Calculated properties

When ErAu2 in I4/mmm (on the r2SCAN structure) is calculated with RPA, the formation energy is -0.90 eV/atom.
When YGa2 in P6/mmm is calculated with BEEF-vdW, the formation energy is -0.62 eV/atom. When YGa2 (P6/mmm) is measured, the formation enthalpy is -204 kJ/mol, or -0.706 eV per atom (give or take 0.024, by direct synthesis calorimetry).
We ran revPBE on h-yttrium indate and found that its formation energy is -2.41 eV/atom.
We ran r2SCAN+D3 on LiEuPSe4 in Ama2 and found that its formation energy is -1.06 eV/atom.
We ran rVV10 on Hf2Au in I4/mmm and found that its formation energy is -0.42 eV/atom.
We ran r2SCAN on tetragonal triuranium silicide and found that its formation energy is -0.25 eV/atom. When U3Si (I4/mcm) is measured, the formation enthalpy is -100 kJ/mol (fluorine bomb calorimetry).
When ThCr2Si2-type BaPd2As2 is calculated with LDA, the formation energy is -0.80 eV/atom.
When antifluorite potassium monoxide in Fm-3m (r2SCAN-optimized structure) is calculated with RPA, the formation energy is -1.20 eV/atom. As measured, K2O (Fm-3m) has a formation enthalpy of -361.5 kJ/mol (298 K).
We ran LAK on rock-salt VO in Fm-3m and found that its formation energy is -2.30 eV/atom. Experimentally, VO (Fm-3m) has a formation enthalpy of -440 kJ/mol, or -2.3 eV/atom (298 K).
When beta-tripotassium hexafluoroaluminate is calculated with r2SCAN, the formation energy is -3.44 eV/atom. As measured, K3AlF6 (tetragonal, I41/a) has a formation enthalpy of -3326.3 kJ/mol (298 K).
When monoclinic KLuW is calculated with vdW-DF-cx, the formation energy is -2.64 eV/atom.
We ran r2SCAN on B2 RhGa in Pm-3m and found that its formation energy is -0.72 eV/atom. When it is measured, the formation enthalpy is -146 kJ/mol (give or take 0.024, by direct synthesis calorimetry).
When C15 TaV2 is calculated with vdW-DF-cx, the formation energy is -0.10 eV/atom.
We ran HSE06 on tetragonal potassium dioxide in I4/mmm and found that its formation energy is -0.83 eV/atom. Experiment gives KO2 (I4/mmm) a formation enthalpy of -284.5 kJ/mol, or -0.9829 eV/atom (tetragonal, 298 K).
We ran HSE06+D3 on Rb3Ti3O(PO4)3(P2O7) in Pca21 and found that its formation energy is -2.70 eV/atom.
When GdAgGe in P-62m is calculated with LAK, the formation energy is -0.54 eV/atom.